Computed values

hexagonal Ti<sub>6</sub>AgSb<sub>2</sub> in No. 189
functional: DFT-r2SCAN
mean atomic volume: 18.4 Å3/atom

rhombohedral Ca<sub>6</sub>V<sub>2</sub>N<sub>6</sub>H in No. 148
functional: DFT-r2SCAN
mean atomic volume: 14.7 Å3/atom

rhombohedral BaCu<sub>4</sub>Sb<sub>2</sub> in No. 166
functional: DFT-r2SCAN
mean atomic volume: 20.5 Å3/atom

tetragonal Ba<sub>4</sub>SbTe<sub>2</sub> in No. 141
functional: r²SCAN+rVV10
mean atomic volume: 45.3 Å3/atom

VWMo3 in Cmcm
functional: DFT-r2SCAN
mean atomic volume: 15.2 Å3/atom

cubic Co<sub>3</sub>MnS<sub>4</sub> in No. 215
functional: DFT-r2SCAN
mean atomic volume: 19.3 Å3/atom

tetragonal LaY<sub>2</sub>In in No. 119
functional: DFT-r2SCAN
mean atomic volume: 30.4 Å3/atom

SrMnPuO6 in P-31c
functional: r²SCAN+U
mean atomic volume: 14.3 Å3/atom

SrLa2Se3 in P-3m1
functional: r²SCAN+rVV10
mean atomic volume: 28.8 Å3/atom

tetragonal Sc<sub>2</sub>AuZn in No. 123
functional: DFT-r2SCAN
mean atomic volume: 18.9 Å3/atom

tetragonal MgTi<sub>2</sub>Pt<sub>3</sub> in No. 123
functional: DFT-r2SCAN
mean atomic volume: 15.4 Å3/atom

monoclinic MnGeBr<sub>4</sub> in No. 12
functional: r²SCAN+U+rVV10
mean atomic volume: 28.1 Å3/atom

triclinic CuZnP<sub>2</sub>O<sub>7</sub> in No. 2
functional: DFT-r2SCAN
mean atomic volume: 11.2 Å3/atom

monoclinic RhIrAl<sub>4</sub> in No. 12
functional: DFT-r2SCAN
mean atomic volume: 14.0 Å3/atom

IrY4SeS2 in No. 10
functional: DFT-r2SCAN
mean atomic volume: 23.0 Å3/atom

SrMg30TiO32 in P4/mmm
functional: r²SCAN+U
mean atomic volume: 9.6 Å3/atom

hexagonal RbMn<sub>3</sub>Sb<sub>5</sub> in No. 191
functional: r²SCAN+rVV10
mean atomic volume: 26.1 Å3/atom

orthorhombic Pd<sub>2</sub>BiSb in No. 57
functional: DFT-r2SCAN
mean atomic volume: 21.6 Å3/atom

monoclinic CuBSe<sub>2</sub> in No. 12
functional: DFT-r2SCAN
mean atomic volume: 18.6 Å3/atom

tetragonal Ra<sub>2</sub>GdMoO<sub>6</sub> in No. 139
functional: r²SCAN+U
mean atomic volume: 15.7 Å3/atom

tetragonal SrAu<sub>2</sub>Si<sub>2</sub> in No. 139
functional: DFT-r2SCAN
mean atomic volume: 19.9 Å3/atom
expt.: volume = 19.36 Å³/atom (diffraction)

Hf3ZrSn2C2 in P3m1
functional: DFT-r2SCAN
mean atomic volume: 17.5 Å3/atom

tetragonal Li<sub>4</sub>RhCuSn<sub>2</sub> in No. 115
functional: DFT-r2SCAN
mean atomic volume: 15.3 Å3/atom

cubic Sm<sub>3</sub>Ga in No. 221
functional: DFT-r2SCAN
mean atomic volume: 27.3 Å3/atom